Computed values

We ran HSE06+rVV10 on r2SCAN+rVV10 geometries on Ag on free-standing 1L h-BN with a V_B whose 3 under-coordinated rim atoms are replaced by O (remark: the same calculation in r2SCAN+rVV10 missed its lab check) and found that its E_bind at the most favourable binding site, free-atom reference, positive when bound is 0.23 eV, its saddle-point energy for permeation relative to the free atom is 3.69 eV, its energy of the lowest-energy site referenced to the adatom on the pristine sheet is -0.05 eV and its saddle-point energy for permeation through the sheet, relative to an adatom on the pristine sheet is 3.86 eV.
When La on In's site in InAl7N8 (Cm) (an ordered alloy, with chemical potentials relative to the elements of -2.89 eV for La and 0 eV for In) is calculated with r2SCAN with HSE06 band edges + a polaron self-interaction correction (remark: not checked against measurements), the energy of formation for net charge +1 with the electron chemical potential at the VBM is 1.84 eV.
We ran CCSD(T)//ωB97X-D3(BJ) on the electron-induced cleavage of a free BCl(OH2) molecule into neutral BCl, the H2O⁺ fragment ion and 2 outgoing electrons (remark: not checked against measurements) and found that its thermochemical threshold at 0 K is 12.63 eV.
When the reaction 1/2 O2(g) → O(surface) on initially clean Pt(111) after adsorption of 3.7 O atoms per nm² (0.80 nm² cell) is calculated with RPBE//r2SCAN+rVV10 (remark: r2SCAN+rVV10 missed its lab check; r2SCAN+rVV10's magnetism here may be an artefact), the mean reaction energy between zero coverage and this coverage is -0.80 eV and the avg. reaction energy, initial coverage 1.2 nm⁻², final coverage as stated is -0.80 eV.
We ran ωB97M-V/SMD//B3LYP-D4 with no outer waters on [RuO2(OH)(H2O)2]⁺ dissolved in water (trigonal bipyramidal, singlet) (remark: a closed shell was kept, though an open one is lower) and found that its energy of the highest occupied molecular orbital is -10.884 eV, its lowest virtual orbital energy εL (possibly a diffuse state) is -2.538 eV, its continuum solvation energy is -363.6 kJ mol⁻¹ and its electric dipole moment μ (centre-of-mass origin) is 3.44 D.
We ran DD-PBE0 on r2SCAN+rVV10 geometries on orthorhombic perovskite LaGaO3 and found that its calculated band gap is 5.69 eV. As measured, it has a band gap of 4.4 eV.
When CsCl-type MgRh is calculated with PBEsol (remark: not checked against measurements), the dimensionless electron–phonon coupling λel-ph is 0.183, the λtr is 0.197 and the logarithmic average phonon frequency ω_log is 14.0 meV.
We ran PBE0-D3(BJ)//ωB97X-D3(BJ) on the gas-phase dissociative ionization e⁻ + GeCl3(NHMe) → GeCl3 + NHMe⁺ (rearranged) + 2 e⁻ (remark: not checked against measurements) and found that its thermochemical threshold at 0 K is 9.25 eV.
When the surface reaction SiClF* → SiF* + Cl* on the Si-terminated PtSi(011) surface (axes b < a < c) is calculated with r2SCAN+rVV10//rev-vdW-DF2 (remark: not checked against measurements), the reaction energy with each species adsorbed separately is -0.48 eV.
When an O atom (neighbours Zn at 1.98 Å (which has 4 O), Ga at 2.04 Å (5 O), In at 2.20 Å (5 O), Zn at 2.20 Å (5 O); 2.57 Å from the defect) at interstitial H (charge -1; as H on metal; nearest metals Zn at 1.8 Å, In at 1.8 Å, Ga at 2.6 Å, Zn at 2.9 Å and Zn at 3.0 Å) in amorphous 1:3:2 indium-gallium-zinc oxide is calculated with LAK on r2SCAN geometries (remark: such values missed their lab check; a learned potential made the glass; usually not the lowest form at this charge), the ¹⁷O quadrupolar coupling constant C_Q is -2.03 MHz and the asymmetry ηQ of the quadrupole coupling tensor is 0.78.
We ran PBE0-D3(BJ) on r2SCAN+rVV10 geometries on the reaction Si-F + HF → Si-F + HF of one molecule with one Si-F bond in FSG (SiOF) with 7 at.% F (modeled as Si36F8O68) (at one 1.58 Å bond picked as typical, with the attacked Si bonded to F at 1.58, O at 1.60, O at 1.60 and O at 1.61 Å, and the leaving F to 1 Si) (remark: the same calculation in r2SCAN+rVV10 missed its lab check on reaction energies; the glass is a bond-switching model; an exchange, so it measures only a rearrangement of the glass) and found that its reaction energy (relative to the gas-phase molecule and pristine glass, by-product in the gas phase, negative if exothermic) is 0.00 eV.
When the gas-phase reaction e + ZrH2F2 → ZrHF2 + H⁺ + 2e is calculated with r2SCAN-D4//ωB97X-D3(BJ) (remark: not checked against measurements), the thermochemical threshold at 0 K is 16.67 eV.
We ran LAK on r2SCAN geometries on an O atom (bonded to 2 In and 2 Zn; 3.38 Å from the defect) at an O vacancy holding two H (charge 0; as two H on metals; the missing O was bonded to 1 In, 1 Ga and 1 Zn; nearest metals Zn at 1.9 Å, Ga at 1.9 Å, In at 2.3 Å, Zn at 3.4 Å and Zn at 3.5 Å) in amorphous 5:1:6 indium-gallium-zinc oxide (remark: such values missed their lab check; a learned potential made the glass; the sign means little, as η is near 1) and found that its ¹⁷O quadrupolar coupling constant C_Q is 3.30 MHz.
We ran r2SCAN+rVV10 on hydroxylated monoclinic ZrO2(-111), with 4.5 bridging OH per nm², after adsorbing 6.0 HF per nm² (1.33 nm² cell) (remark: a rebuilt layer, which a real surface needn't reach) and found that its average Bader atomic charge before the modification, for lifted surface O bonded to 2 of the added H is -1.35 e, its ⟨q_Bader⟩ after modification, lifted surface O bonded to 2 added H is -1.22 e, its ⟨d(O–Zr)⟩ before modification (unbroken back bonds, lifted surface O bound to 2 added H) is 2.266 Å and its mean d(O–Zr) of intact back bonds after modification (lifted surface O bearing 2 added H) is 2.338 Å.
We ran ωB97M-V//ωB97X-D3(BJ) on gaseous AsCl2(NEt2) (name: dichloro(diethylamino)arsine) and found that its N 2p character of the vertically ionized orbital is 66 %, its C 2p character of the vertically ionized orbital is 10 %, its H 1s character of the vertically ionized orbital is 9 %, its Cl 3p character of the vertically ionized orbital is 9 % and its r_rms of the orbital vacated on vertical ionisation is 1.7 Å.
We ran r2SCAN+rVV10 on monoclinic (P21/c) Hf0.5Zr0.5O2 with Ba on 3.12% of the cation sites and compensating vacancies on 1.56% of the O sites (clamped to the polar phase's (111) plane at 0% biaxial strain, in its own lowest orientation, one quasi-random Zr16Hf15BaO63 cell) (remark: not checked against measurements; the monoclinic phase is strongly distorted; linear only in small fields) and found that its orientationally averaged static dielectric constant, clamped cell is 26.5, its εr,⊥ (static, clamped), long axis ~55° and twofold axis ~55° to the film's normal, normal within its acute angle is 25.5, its lowest principal static dielectric constant at constant strain is 17.3, its ε2^S (static, ε1^S ≤ ε2^S ≤ ε3^S, principal values) is 24.5 and its ε_max^S (static, largest principal value) is 37.7.
When a Ga atom (bonded to 4 O; 3.26 Å from the defect) at an O vacancy holding one H (charge -1; as H on metal; the missing O was bonded to 2 In and 1 Ga; nearest metals Ga at 1.6 Å, In at 2.3 Å, Ga at 3.3 Å, In at 3.6 Å and In at 3.7 Å) in InGaZnO4 in a low-density amorphous state at 4.75 g/cm³ is calculated with HSE06 on r2SCAN geometries (remark: such values missed their lab check; a learned potential made the glass; metals trap two of the electrons, and in HSE06 such forms are almost never as stable as charge +1), the nuclear quadrupole coupling constant C_Q of ⁷¹Ga is 14.6 MHz.
We ran r²SCAN on a suspended 0.43 nm diameter [100]-oriented nanowire of Rh (#225) (4 atoms per repeat) (remark: magnetic here, unlike the bulk, perhaps spuriously) and found that its average bond length change upon relaxation from the ideal cut is -3.4 % and its maximum wire width measured from nucleus to nucleus is 2.5 Å.
When one H2 molecule in hydrogenated amorphous carbon (a-C:H) with 36% H (modelled as C96H54) (at one cell's bottleneck, centred 1.69 Å from the nearest atom of the undisturbed glass, closest contact H to H 1.77 Å, at the transition state) is calculated with r2SCAN+rVV10 (remark: the glass is a bond-switching model), the rigid-host harmonic ω_max of the guest is 4420 cm^-1, the 2nd highest harmonic frequency of the guest (host atoms fixed) is 790 cm^-1, the harmonic vibrational frequency of the guest's 3rd highest mode with the glass atoms frozen is 610 cm^-1, the rigid-host harmonic frequency ω of guest mode 4 (in descending order of frequency) is 460 cm^-1 and the rigid-host harmonic frequency ω of guest mode 5 (in descending order of frequency) is 390 cm^-1.
We ran r2SCAN+rVV10 on H2S adsorbed on GaAs(110), with one OH on each top Ga and one H on each top As (coverage 0.74 per nm², reacted: split into SH (on Ga) and H (on O), 1 S-H bond opened) (remark: not checked against measurements; the surface is metastable, as it has a lower form; other products may be lower) and found that its adsorption energy with surface reaction, referenced to the gas-phase molecule (exothermic negative) is -0.65 eV.
We ran HSE06 on interstitial Si in alpha-quartz SiO2 (P3221) (charge +1, spin 1/2, about C1 symmetry, nucleus: O with 2 Si at 1.59 to 1.60 Å, part of the defect, 3.18 Å from the atom with the most spin) (remark: the state is in doubt) and found that its net p-electron spin within the atom's projector augmented-wave sphere is 0.009 electrons.
When substitutional S on the Al site at the Σ5 (210)[001] symmetric tilt grain boundary in L1₂-ordered Al3Sc (substituting for Al 1.3 Å from the boundary plane, one solute atom per 1.12 nm²) is calculated with r²SCAN (remark: not checked against measurements), the segregation energy E_seg (zero: solute substituting in bulk Al3Sc, negative: bound) is -1.39 eV.
We ran r2SCAN+rVV10 on rutile TiO2 with 2 Al_Ti and 1 V_O per 16-f.u. cell (one quasi-random cell, stress-free, space group Cm, the ideal rutile cell's axes a ≤ b) (remark: this method missed its lab check; the cell is polar, so this may be a frozen ferroelectric's response; undoped rutile TiO2 comes out much too soft) and found that its soft-mode wavenumber along a is 60 cm^-1, its soft-mode wavenumber along b is 60 cm^-1, its ω_soft (E ∥ c) is 81 cm^-1, its proportion of the ionic dielectric response along a arising from the soft phonon is 0.62, its fractional soft-mode contribution to ε_ion along b is 0.62 and its soft-mode fraction of the ionic dielectric constant along c is 0.27.
We ran r²SCAN on an H atom (neighbours Ga at 1.59 Å (which has 3 O), Ga at 1.98 Å (3 O); nearest O at 2.44 and 2.67 Å) at an O vacancy holding one H (charge 0; as H on metal; the missing O was bonded to 3 Ga and 1 Zn; nearest metals Ga at 1.6 Å, Ga at 1.9 Å, Ga at 2.3 Å, Zn at 2.7 Å and Ga at 3.4 Å) in amorphous Ga-Zn oxide (Ga:Zn = 5:1) (remark: not checked against measurements; a learned potential made the glass; this form is never the stable one in HSE06) and found that its isotropic ¹H HFCC is 76.7 MHz, its ¹H HFCC (smallest-magnitude principal component) is 67.6 MHz, its principal ¹H hyperfine coupling constant of intermediate magnitude is 68.9 MHz and its principal hyperfine parameter Aii of ¹H (largest in magnitude) is 93.6 MHz.
We ran CCSD(T)//ωB97X-D3(BJ) on the gas-phase dissociation Bi(SiH3)2 → Bi(SiH3) + SiH3 (remark: not checked against measurements) and found that its bond cleavage energy at 0 K is 1.87 eV.
When GaAs (F-43m) with Cd on 3.12% of the Ga sites (6.9×10²⁰ cm⁻³) (periodic array of neutral dopants, at the undoped r2SCAN lattice, no spin-orbit coupling) is calculated with LAK on r2SCAN geometries (remark: the same calculation in HSE06 missed its lab check), the optical band gap widening is 0.322 eV, the hole conductivity effective mass is 0.437 m0 and the ħω_p is 1.47 eV.
When Al (Fm-3m) (under a constant hydrostatic pressure of 8 GPa, in tension along [100], other stresses relaxed, stress and strain counted from the hydrostatic state) is calculated with r²SCAN, the strain enthalpy at 15% tensile strain is 116.1 meV/atom.
We ran dielectric-dependent range-separated hybrid r2SCAN on Zr on W's site in free-standing monolayer 2H-WSe2 (remark: such values missed their lab check) and found that its (0/+) donor level above the valence band is 0.19 eV, its (0/+) donor level below the conduction band is 2.39 eV, its ε(+1/0) − E_vac is -5.58 eV, its (-/0) acceptor level above the valence band is 0.98 eV, its (-/0) acceptor level below the conduction band is 1.59 eV and its ε(0/-1) − E_vac is -4.78 eV.
We ran PBEsol ΔSCF on r2SCAN geometries on the C_{Si}-Sb_{Si} associate in Si-I (charge -1, atom: Sb with 3 Si at 2.56 to 2.57 Å and 1 C at 2.94 Å, part of the defect) (remark: such values missed their lab check, which had only other elements; one k-point can split like atoms by about 0.3 eV) and found that its Sb 3d core-level binding energy shift relative to substitutional Sb on the Si site in charge state +1 is -1.30 eV.
We ran r2SCAN+rVV10//rev-vdW-DF2 on SiHBr3 adsorbed on the TiSi2 (131) facet terminated by silicon and titanium (C54 structure, a axis shortest, c axis longest) (remark: the same calculation in rev-vdW-DF2 missed its lab check on binding energies; some starts fell apart, so it may be short-lived) and found that its Gibbs free energy change on adsorption (harmonic) at 200 °C and 10 Pa is 0.04 eV, its Gibbs free energy change on adsorption (harmonic) at 300 °C and 10 Pa is 0.29 eV and its Gibbs free energy change on adsorption (harmonic) at 400 °C and 10 Pa is 0.54 eV.
When the gas-phase reaction SiHCl3 + HF → SiFCl3 + H2 is calculated with ωB97M(2)//PBE0-D3(BJ), the molar enthalpy of reaction, Δ_rH_m, at 298 K is -124.5 kJ mol⁻¹.
We ran r2SCAN+rVV10 on rev-vdW-DF2 geometries on lone Ca atom on a substrate-free pristine 1H-NbS2 single layer (remark: not checked against measurements; noisy, as this method makes the sheet falsely magnetic) and found that its energy barrier for passing through the monolayer from the landing site is 5.26 eV.